LDA gives Zr2TiNi (P4/mmm) (remark: without LO-TO splitting) an ω_max(Γ) of 258 cm-1. PET-OMat-S (machine-learned potential) predicts that tetragonal CaSn2Sb (P4/mmm, #123) (under biaxial strain of -1.5% in the (001) plane) (remark: without LO-TO splitting) has an ω_max(Γ) of 166 cm-1. r2SCAN gives ScZn3GaO6 (R3m) (remark: without LO-TO splitting) an ω_max(Γ) of 655 cm-1. r2SCAN predicts that tetragonal B2NP (P-4m2, #115) (remark: without LO-TO splitting) has an ω_max(Γ) of 922 cm-1. r2SCAN gives tetragonal Au2Cu2SnBi (I4mm, #107) (remark: without LO-TO splitting) an ω_max(Γ) of 181 cm-1. r²SCAN+D3(BJ) predicts that rhombohedral KNbSe3 (R-3, #148) (remark: without LO-TO splitting) has an ω_max(Γ) of 272 cm-1. r2SCAN predicts that Ca4PtPd (C2/m) (remark: without LO-TO splitting) has an ω_max(Γ) of 196 cm-1. HSE06 gives tetragonal NbAg2Au (I4/mmm, #139) (remark: without LO-TO splitting) an ω_max(Γ) of 201 cm-1. PBEsol gives hexagonal LaAuSi (P6_3/mmc, #194) (remark: without LO-TO splitting) an ω_max(Γ) of 289 cm-1. r2SCAN gives tetragonal Co2HfSi2 (I4/mmm, #139) (+2% equibiaxial strain in (110), other strain components zero) (remark: without LO-TO splitting) an ω_max(Γ) of 493 cm-1. PET-OMat-S (machine-learned potential) predicts that stannite BeCu2SnS4 (remark: without LO-TO splitting) has an ω_max(Γ) of 522 cm-1. MACE-MPA-0 (machine-learned potential) gives Ti6In2O (P4/mmm) (remark: without LO-TO splitting) an ω_max(Γ) of 408 cm-1. PBEsol gives hexagonal LiZr3 (P6_3/mmc, #194) (remark: without LO-TO splitting) an ω_max(Γ) of 378 cm-1. r2SCAN predicts that Zr2Ga (I4/mcm) (remark: without LO-TO splitting) has an ω_max(Γ) of 229 cm-1. SevenNet-0 (machine-learned potential) predicts that hexagonal Mn2Ge (P6_3/mmc, #194) (remark: without LO-TO splitting) has an ω_max(Γ) of 229 cm-1. PBEsol predicts that monoclinic SrO2 (C2/c, #15) (P = 10 GPa) (remark: without LO-TO splitting) has an ω_max(Γ) of 982 cm-1. Experimentally, SrO2 (I4/mmm) at ambient pressure has a highest zone-centre phonon of 865 cm⁻¹ (powder, Raman). PET-OMAD-S+D3(BJ) (machine-learned potential) predicts that hexagonal Sr3BAsO3 (P6_3/mmc, #194) (remark: without LO-TO splitting) has an ω_max(Γ) of 1246 cm-1. r2SCAN gives NbW2C2N (Amm2) (remark: without LO-TO splitting) an ω_max(Γ) of 656 cm-1. HSE06 gives AlB2-type ScZn2 (-3% equibiaxial strain in (0001), other strain components zero) (remark: without LO-TO splitting) an ω_max(Γ) of 250 cm-1. PET-OMat-S (machine-learned potential) gives trigonal SnCd2Zn3Te6 (P3m1, #156) (remark: without LO-TO splitting) an ω_max(Γ) of 170 cm-1. r²SCAN+rVV10 predicts that trigonal Nb3Se2Te4 (P3m1, #156) (P = 4 GPa) (remark: without LO-TO splitting) has an ω_max(Γ) of 296 cm-1. r2SCAN gives CdGa4P4Se (R3m) (remark: without LO-TO splitting) an ω_max(Γ) of 375 cm-1. MACE-MPA-0 (machine-learned potential) gives monoclinic BaSrZrS4 (P2_1/m, #11) (remark: without LO-TO splitting) an ω_max(Γ) of 395 cm-1. PBEsol gives rhombohedral CsYTeSe (R3m, #160) (in the CsAcTeSe lattice) (remark: without LO-TO splitting) an ω_max(Γ) of 156 cm-1.